Calculated properties

At the DFT-PBE level, zinc-blende cadmium telluride (at 1.5 GPa) shows a hole mass (harmonic mean over directions) of 0.149 m_e. Measurements on CdTe (F-43m) at ambient pressure find a hole mass of 0.72 mₑ (of the heavy hole).